Simulation summary

HgAlSbTe (R3m) | PBEsol | cell volume per atom 31.6 A^3/atom
ZnNiRhLa (No. 160) | PBEsol | average DOS within approximately ±0.2 eV of the Fermi level 0.594 states/eV per atom | Fermi-surface average of v_F 4.267 10⁵ m/s | shear modulus (VRH average) 31.79 GPa | Young's modulus (Voigt–Reuss–Hill average) 83.24 GPa | elastic constant C11 136.0 GPa | elastic constant C12 27.44 GPa
CaO4Br2 (No. 68) | PBEsol+D3(BJ) (remark: doubtful: it relaxed to a cell whose proportions differ from the given one's by over 8%) | electron band mass 0.54 m0
Si2N2O (Cmc21), +1.5% biaxial strain in the (001) plane | PBEsol | lowest q = 0 optical phonon frequency ν_opt (minus sign if imaginary) 177.2 cm-1 | isotropic average of the lattice thermal conductivity tensor at 300 K 87.08 W/(m·K) | isotopically pure lattice thermal conductivity κ_pure at 300 K, averaged over x, y and z 88.52 W/(m·K)
CuSrGe (No. 194), (11-20) biaxial strain, ε_∥ = +1.6%, ε_⊥ = 0 | LDA | average DOS within approximately ±0.2 eV of the Fermi level 0.775 states/eV per atom | E_strained − E_unstrained 4.455 meV atom⁻¹ | mean in-plane stress σ_∥ (positive = tensile) 2.063 GPa
Hg5CdS4Te2 (No. 156), +3% strain applied along the [11-20] axis | PBEsol | lowest q = 0 optical phonon frequency ν_opt (minus sign if imaginary) 14.67 cm-1
SnSiGe2 (No. 156), pressurized to 3 GPa | r2SCAN | average DOS within approximately ±0.2 eV of the Fermi level 0.058 states/eV per atom
CsTlI2 (R3m) | PET-MAD-S 1.6 (machine-learned potential) | shear modulus (VRH average) 4.54 GPa | Young's modulus (Voigt–Reuss–Hill average) 12.08 GPa | elastic constant C11 15.25 GPa | elastic constant C12 9.40 GPa | elastic constant C13 10.17 GPa | elastic constant C33 18.17 GPa
CuAgAu2 (No. 71) | SevenNet-0 (machine-learned potential) | formation energy from the elements -0.01 eV atom⁻¹
SrBaZnN2 (I4mm) | SevenNet-l3i5 (machine-learned potential) | formation energy from the elements -0.51 eV atom⁻¹
Sc2AsTe (No. 194), (0001) biaxial strain, ε_∥ = -3%, ε_⊥ = 0 | r2SCAN | average DOS within approximately ±0.2 eV of the Fermi level 0.489 states/eV per atom | E_strained − E_unstrained 24.83 meV atom⁻¹ | mean in-plane stress σ_∥ (positive = tensile) -6.206 GPa
alpha-MoO3 (No. 62) | HSE06 | calculated bandgap energy 3.28 eV; vs lab value: band gap 3.0 eV (orthorhombic layered)
PbSrBa2Te2S2 (No. 10) | MS2 (remark: doubtful) | electron band mass 0.47 m0
4H-SiC (No. 186), pressurized to 15 GPa | HSE06 | calculated bandgap energy 3.19 eV; vs lab value: SiC (4H, P63mc) at ambient pressure: band gap 3.3 eV (indirect)
MnVK2F6 (No. 225) | HSE06 | calculated density 3.394 g/cc | avg. NN distance r_NN 2.253 angstrom | cell length a 8.356 angstrom | ⟨d⟩ from the K site to its 12 NNs 2.954 angstrom
CuNi2Ta (No. 47) | r2SCAN | formation energy from the elements -0.11 eV atom⁻¹